We ran a Pourbaix diagram (r2SCAN+rVV10, with tabulated energies of ions and oxides) on rhombohedral Al6ZnMn2Sb6Te3 in R3, no. 146 (pH: 7) and found that its driving force to decompose in water at pH 7 and 1.23 V is 5.39 eV per atom, its share of its atoms other than O and H that dissolve or leave as gas at pH 7 and 1.23 V is 17 % and its volume of the solids with oxygen that it turns into at pH 7 and 1.23 V, over its own is 1.0.